Simulation summary

Li2CN2 (No. 139)
functional: GGA-PBEsol
conduction-band effective mass: 0.74 mₑ

Ga2InP3 (No. 156)
functional: GGA-PBEsol
conduction-band effective mass: 0.09 mₑ

rocksalt BaS, ε_biax = -0.75% in the (111) plane
functional: GGA-PBE
conduction-band effective mass: 0.42 mₑ

zincblende BP, at p = 4 GPa
functional: TPSS
conduction-band effective mass: 0.30 mₑ
experimental value: BP (zincblende, F-43m) at ambient pressure: electron mass = 0.67 m_e (300 K)

ZnTe (F-43m)
functional: GGA-PBEsol
conduction-band effective mass: 0.08 mₑ
experimental value: electron mass = 0.13 m_e

YAlN2 (No. 156), ε_biax = +2% in the (0001) plane
functional: GGA-PBEsol
conduction-band effective mass: 0.24 mₑ

calcite-type MgCO3
functional: PBE+D3
conduction-band effective mass: 1.19 mₑ

zincblende BeSe (No. 216)
functional: PW91
conduction-band effective mass: 0.35 mₑ

GaAl3Sb4 (I-42m)
functional: r²SCAN
conduction-band effective mass: 0.16 mₑ

B4 MgS
functional: SCAN
conduction-band effective mass: 0.28 mₑ

AlBP2 (No. 156), ε_biax = +1% in the (11-20) plane
functional: GGA-PBE
conduction-band effective mass: 0.29 mₑ

LiGaSe2 (No. 122)
functional: r²SCAN
conduction-band effective mass: 0.28 mₑ